DFT results

La₂FeAlO₆ (space group I4/m), +3% biaxial strain in the (001) plane; r2SCAN+rVV10 (remark: not the ground state); computed E_g: 1.3 eV
InScO3 (space group P63/mmc); GW (G0W0@PBE); computed E_g: 3.6 eV
cubic MgO₂; HLE16; computed E_g: 4.6 eV [expt.: MgO2 (Pa-3): optical gap = 4.41 eV (nanostructure, UV-Vis absorption)]
InAlBP₃ (space group Cm); DFT (PBEsol); computed E_g: 0.5 eV
monoclinic Cu2GeS3 (space group Cc), +1.6% uniaxial strain along [001], other dimensions held; HISS; computed E_g: 1.9 eV [expt.: unstrained Cu2GeS3 (Cc): band gap = 1.59 eV (exciton photoluminescence)]
TiIrMgAl (space group F4̄3m); SCAN; computed E_g: 1.1 eV
TaCoCu₄ (space group F4̄3m); hybrid DFT (HSE06); computed E_g: 0.0 eV
CdSnAs₂ (space group P4̄m2), +2.4% biaxial strain in the (001) plane, other dimensions held; hybrid DFT (HSE06); computed E_g: 0.0 eV [expt.: unstrained CdSnAs2 (chalcopyrite, I-42d): band gap = 0.26 eV (0 K)]
ScInN₂ (space group P3m1), -3% uniaxial strain along [1-100]; DFT-LDA; computed E_g: 1.5 eV
CoNi₂Ga₃ (space group P4/mmm), at 4 GPa; hybrid DFT (HSE06); computed E_g: 0.0 eV
Ba₂CaTa₂O₈ (space group R3̄m); DD-RSH-CAM; computed E_g: 7.4 eV
CsKP₂O₄ (space group C2); TASK; computed E_g: 4.1 eV